First-principles data

| Crystal | Symmetry | Case | Functional | Result | experiment |
|---|---|---|---|---|---|
| LiKB$_{2}$O$_{4}$ | I$\bar{4}$ | - | SevenNet-0 (machine-learned potential) | maximum phonon frequency at Γ (simulation cell) 963.3 1/cm | - |
| AlGaNP | P3m1 | +1.5% uniaxial deformation along [0001] | SCAN+rVV10 | total energy per atom referenced to zero strain 3.311 meV per atom; stress along the uniaxial loading direction (positive for tension) 3.758 GPa | - |
| hexagonal close-packed Al | - | +1.6% uniaxial deformation along [0001] | EAM (force field) | average volume per atom 17.1 Å³ per atom | unstrained Al (Fm-3m): volume 16.60 Å³/atom (diffraction) |
| Ba2SrW2O9 | R-3m | +2.25% shear strain between [1-100] and [0001] | HSE06 | theoretical minimum direct energy gap 4.139 eV | - |